Calculated properties

We ran vdW-DF-cx on BiErO9W2 [Pnma, orthorhombic] and found that its mean atomic volume is 13.5 Å³ per atom. In the lab, it shows a volume of 13.79 Å³/atom (293 K, diffraction).
When D03 Fe3Ga [Fm-3m] is calculated with vdW-DF3-opt2, the mean atomic volume is 11.6 Å³ per atom. Experimentally, Fe3Ga (Pm-3m) has a volume of 12.67 Å³/atom (diffraction).
When BLi2Pd3 [P4332, cubic] is calculated with r2SCAN, the mean atomic volume is 12.9 Å³ per atom. Measurements on BLi2Pd3 (P4332) find a volume of 12.83 Å³/atom (diffraction).
When strontiofluorite (F2Sr) is calculated with optB86b-vdW, the mean atomic volume is 16.3 Å³ per atom. In the lab, it shows a volume of 15.54 Å³/atom (diffraction).